Calculated properties

Crystal  Space group  Case  measured  Functional  Remark  Result
hexagonal PdUGe  P-62m, no. 189  -  -  HSE06  -  calculated band gap 0.00 eV
open-framework silicon (Si24)  -  +1.6% strain along the [001] axis, no transverse cell relaxation  unstrained Si (Cmcm): smallest direct gap 1.39 eV (powder, optical absorption edge)  r²SCAN  -  calculated smallest valence-to-conduction band gap at the same k-point 0.817 eV
cubic AlIrTcTa  F-43m, no. 216  -  -  HSE06  doubtful  calculated band gap 0.35 eV
monoclinic Al7GaP2As6  Pm, no. 6  -  -  HSE06  -  calculated band gap 2.09 eV